| compound | space group | system | expt. | method | remark | result |
|---|---|---|---|---|---|---|
| triclinic NbS<sub>2</sub>IBr | P-1, No. 2 | - | - | r2SCAN+D3(BJ) | - | formation enthalpy -1.06 eV atom⁻¹ |
| orthorhombic YGaAl<sub>2</sub>N<sub>4</sub> | Pmm2, No. 25 | ε_[010] = +1.2%, uniaxial | - | MACE-MPA-0+D3(BJ) (machine-learned potential) | - | minimum optical phonon frequency ω<sub>min</sub> at the Γ point (imaginary modes negative) 105.3 1/cm |
| rhombohedral Pb<sub>2</sub>SbI | R-3m, No. 166 | - | - | PET-OMAD-S (machine-learned potential) | - | elastic modulus C<sub>44</sub> 23.71 GPa; Poisson's ratio (Hill) 0.325; isotropic aggregate V<sub>P</sub> 2.534 km s⁻¹; aggregate shear-wave velocity V<sub>S</sub> 1.289 km s⁻¹; Θ<sub>D</sub> (elastic) 132.0 K |
| rhombohedral LiAuH<sub>2</sub> | R-3m, No. 166 | - | - | DFT-PBEsol | - | formation enthalpy -0.27 eV atom⁻¹ |
| tetragonal Cu<sub>2</sub>CdGeSe<sub>4</sub> | - | -3.6% biaxial strain parallel to (001) | - | PBE0+SOC | - | cell volume per atom 22.7 Å3/atom |
| AgPdIn2Bi2 | F222 | - | - | PET-OMat-S (machine-learned potential) | without LO-TO splitting | highest phonon wavenumber at q = 0 (without LO–TO splitting) 138 1/cm |
| BaMg2Pb3S6 | C2/m | - | - | DFT (LDA) | doubtful: it includes the strain energy of another functional's geometry | formation enthalpy -1.11 eV atom⁻¹ |
| tetragonal Cd<sub>5</sub>SSe<sub>4</sub> | I-4m2, No. 119 | - | - | Stillinger-Weber (force field) | - | cell volume per atom 27.1 Å3/atom |
| rhombohedral Zn<sub>2</sub>Mg<sub>2</sub>SeTe<sub>3</sub> | R3m, No. 160 | - | - | vdW-DF-cx | - | cell volume per atom 30.1 Å3/atom |
| tetragonal PtB | I4/mmm, No. 139 | - | PtB (P63/mmc): volume 9.91 Å³/atom (diffraction) | DFT (r2SCAN) | - | cell volume per atom 13.7 Å3/atom |
| orthorhombic MoNi<sub>2</sub> | Cmcm, No. 63 | - | - | hybrid DFT (HSE06) | - | cell volume per atom 11.9 Å3/atom |
| orthorhombic AlYGaSn | Pmmm, No. 47 | - | - | hybrid DFT (HSE06) | - | calculated bandgap 0.00 eV |
| tetragonal ZrTiRh | P4/nmm, No. 129 | - | - | hybrid DFT (HSE06) | - | near-Fermi-level density of states (DOS, window half-width ≈ 0.2 eV) 0.370 states/eV per atom; modulus of rigidity (Hill average) 71.11 GPa; Hill Young's modulus E<sub>H</sub> 186.1 GPa; elastic modulus C<sub>11</sub> 275.9 GPa; elastic modulus C<sub>12</sub> 95.13 GPa; elastic modulus C<sub>13</sub> 128.3 GPa |
| rhombohedral Ba<sub>2</sub>BiNbO<sub>6</sub> | R-3, No. 148 | - | - | r2SCAN+D3(BJ)-ATM | - | minimum optical phonon frequency ω<sub>min</sub> at the Γ point (imaginary modes negative) 22.11 1/cm; average ε<sub>∞</sub> 5.467; orientationally averaged refractive index in the long-wavelength limit 2.338; optical birefringence (extraordinary minus ordinary) -0.019 |
| Ba2MgH6 | Fm-3m | - | - | PET-OMAD-S+D3(BJ) (machine-learned potential) | - | formation enthalpy -0.53 eV atom⁻¹ |
| CoNb | P4/mmm | - | - | SOGGA | - | cell volume per atom 13.5 Å3/atom |
| cubic LiNi<sub>3</sub> | Pm-3m, No. 221 | - | - | DFT (r2SCAN) | - | lattice parameter a 3.478 Å; theoretical density 7.226 g/cm3; ⟨d<sub>NN</sub>⟩ 2.459 Å; average distance from Ni to its 12 nearest neighbors 2.459 Å |
| tetragonal Nb<sub>2</sub>Mo<sub>2</sub>VCr<sub>3</sub>C<sub>4</sub> | I4mm, No. 107 | - | - | AM05 | doubtful: it includes the strain energy of another functional's geometry | formation enthalpy -0.24 eV atom⁻¹ |
| rhombohedral InSb<sub>3</sub>Se<sub>4</sub>Te<sub>2</sub> | R3m, No. 160 | in the unit cell of BiSb<sub>3</sub>Se<sub>4</sub>Te<sub>2</sub> | - | hybrid DFT (HSE06) | - | calculated bandgap 0.79 eV |
| triclinic Ag<sub>2</sub>Zn<sub>2</sub>AlInSe<sub>6</sub> | P1, No. 1 | - | - | DFT (r2SCAN) | - | theoretical density 5.311 g/cm3; ⟨d<sub>NN</sub>⟩ 2.458 Å; lattice parameter a 7.166 Å; unit cell dimension b 7.169 Å; lattice parameter c 7.222 Å; average distance from In to its 4 nearest neighbors 2.603 Å |
| tetragonal Ca<sub>2</sub>Au | I4/mmm, No. 139 | - | - | SevenNet-0 (machine-learned potential) | without LO-TO splitting | highest phonon wavenumber at q = 0 (without LO–TO splitting) 170 1/cm |
| tetragonal HfSnO<sub>4</sub> | I-4m2, No. 119 | -0.8% biaxial strain parallel to (110) | - | hybrid DFT (HSE06) | - | calculated minimum direct band gap 5.254 eV |
| hexagonal LaGaAl | P6<sub>3</sub>/mmc, No. 194 | - | - | DFT-PBEsol | - | near-Fermi-level density of states (DOS, window half-width ≈ 0.2 eV) 0.649 states/eV per atom; modulus of rigidity (Hill average) 52.05 GPa; Hill Young's modulus E<sub>H</sub> 125.0 GPa; elastic modulus C<sub>11</sub> 157.9 GPa; elastic modulus C<sub>12</sub> 39.97 GPa; elastic modulus C<sub>13</sub> 41.01 GPa |
| BaAgO2 | Cmmm | - | - | DFT-PBEsol | - | formation enthalpy -1.42 eV atom⁻¹ |